LiCuSO4 (space group I-4) / DFT-PBEsol (remark: without LO-TO splitting) / highest phonon wavenumber at q = 0 (without LO–TO splitting): 1033 cm^-1
WMo7 (space group Fm-3m) / DFT (r2SCAN) (remark: without LO-TO splitting) / highest phonon wavenumber at q = 0 (without LO–TO splitting): 286 cm^-1
V2N (space group P42/mnm) / GFN1-xTB (tight binding) (remark: without LO-TO splitting) / highest phonon wavenumber at q = 0 (without LO–TO splitting): 490 cm^-1
LaPd₄Zn (space group P6̄m2, hexagonal) / SevenNet-0 (machine-learned potential) (remark: without LO-TO splitting) / highest phonon wavenumber at q = 0 (without LO–TO splitting): 233 cm^-1
Sc₂MnNi (space group P4/mmm, tetragonal) / PET-OMat-S (machine-learned potential) (remark: without LO-TO splitting) / highest phonon wavenumber at q = 0 (without LO–TO splitting): 229 cm^-1
Cs₂CaMg₂Te₄ (space group C2/m, monoclinic) / PET-OMat-S (machine-learned potential) (remark: without LO-TO splitting) / highest phonon wavenumber at q = 0 (without LO–TO splitting): 280 cm^-1
Ta₂VFe₃ (space group R3̄m, rhombohedral) / DFT (LDA) (remark: doubtful; without LO-TO splitting) / highest phonon wavenumber at q = 0 (without LO–TO splitting): 356 cm^-1
Ba₃HfSnO₇ (space group I4mm, tetragonal) / MACE-MPA-0 (machine-learned potential) (remark: without LO-TO splitting) / highest phonon wavenumber at q = 0 (without LO–TO splitting): 625 cm^-1
W₃Pt₂ (space group P6₃/mmc, hexagonal) / SevenNet-0 (machine-learned potential) (remark: without LO-TO splitting) / highest phonon wavenumber at q = 0 (without LO–TO splitting): 199 cm^-1
BaCd₂P₂ (space group P3̄m1, trigonal), biaxially strained by -1.5% in the (112̄0) plane / DFT-PBEsol (remark: without LO-TO splitting) / highest phonon wavenumber at q = 0 (without LO–TO splitting): 267 cm^-1 [expt.: unstrained BaCd2P2 (P-3m1): highest zone-centre phonon 262 cm⁻¹ (powder, Raman)]
Hf₃V₂O₁₀ (space group R3̄m, rhombohedral) / PET-OMat-S (machine-learned potential) (remark: without LO-TO splitting) / highest phonon wavenumber at q = 0 (without LO–TO splitting): 622 cm^-1
FeCo₂PtNi₄ (space group Pmmm, orthorhombic) / DFT-PBEsol (remark: without LO-TO splitting) / highest phonon wavenumber at q = 0 (without LO–TO splitting): 278 cm^-1